{"compound": "CuClBr", "system": "atomically thin sheet", "method": "DFT-HSE06", "theoretical band gap [eV]": 0.00}
{"compound": "PtSi", "space_group": "P63mc", "method": "revPBE", "density of states within about 0.2 eV of the Fermi level [states/eV per atom]": 0.325, "mean Fermi velocity [10⁵ m/s]": 9.312}
{"compound": "MnO2", "space_group": "Fd-3m", "method": "PBE+rVV10L", "largest spin moment on one atom [μB]": 2.828, "expt.": "MnO2 (P42/mnm): ordered moment = 2.34 μB (for Mn)"}
{"compound": "Al3P2As", "space_group": "No. 156", "method": "DFT (LDA)", "bulk modulus [GPa]": 84}
{"compound": "GaInSSe", "system": "atomically thin sheet", "method": "DFT-HSE06", "theoretical smallest direct gap [eV]": 2.212}
{"compound": "BiSbSe3", "space_group": "No. 8", "system": "pressure: 4.5 GPa", "method": "PET-OMat-S+D3(BJ) (machine-learned potential)", "volume [Å³/atom]": 24.2}
{"compound": "LuTlO2", "space_group": "No. 166", "method": "DFT-PBEsol", "hole mass (harmonic mean over directions) [m_e]": 0.525}
{"compound": "Al2NBr", "space_group": "No. 187", "system": "with the lattice vectors of Ga2NBr", "method": "DFT-r2SCAN", "density of states within about 0.2 eV of the Fermi level [states/eV per atom]": 0.077}
{"compound": "Cd4Se2STe", "space_group": "No. 25", "system": "uniaxial [100] strain of +1.5%", "method": "Stillinger-Weber (force field)", "volume [Å³/atom]": 28.6}
{"compound": "PbLi8GeO8", "space_group": "No. 38", "method": "PBEsol+U", "remark": "doubtful", "hole mass (harmonic mean over directions) [m_e]": 1.377}
{"compound": "LuAlO3", "space_group": "P63/mmc", "system": "-1% biaxial strain in the (10-10) plane", "method": "DFT-r2SCAN", "lattice constant c [Å]": 11.37, "density [g/cm³]": 7.393, "mean distance to the nearest neighbour [Å]": 1.913, "shortest distance from Al to its first shell of neighbours [Å]": 1.807, "longest distance from Al to its first shell of neighbours [Å]": 1.964, "strain normal to the (10-10) plane [%]": 1.015, "expt.": "unstrained LuAlO3 (P63/mmc): a = 3.614, c = 10.5 Å; unstrained LuAlO3 (perovskite, Pnma): density = 8.34 g/cm³ (single crystal)"}
{"compound": "berlinite (AlPO4)", "space_group": "No. 152", "method": "DFT-PBEsol", "theoretical smallest direct gap [eV]": 5.673}
{"compound": "body-centered cubic Ag", "method": "AM05", "density of states within about 0.2 eV of the Fermi level [states/eV per atom]": 0.280, "mean Fermi velocity [10⁵ m/s]": 13.69, "elastic constant C11 [GPa]": 108.5, "elastic constant C12 [GPa]": 118.8, "elastic constant C44 [GPa]": 70.13}
{"compound": "Y2SeTe2", "space_group": "P-6m2", "system": "on the lattice of Y2STe2", "method": "DFT-PBE", "remark": "without LO-TO splitting", "highest zone-center phonon [cm-1]": 285}
{"compound": "InSc4N5", "space_group": "No. 12", "system": "uniaxial [100] strain of +1%", "method": "PET-OMat-S (machine-learned potential)", "volume [Å³/atom]": 11.9}
{"compound": "InTe", "system": "sheet, +1% uniaxial strain in its plane, at right angles to a shortest lattice vector", "method": "DFT-PBE", "energy relative to the unstrained cell [meV/atom]": 0.505, "uniaxial stress, positive in tension [N/m]": 0.401}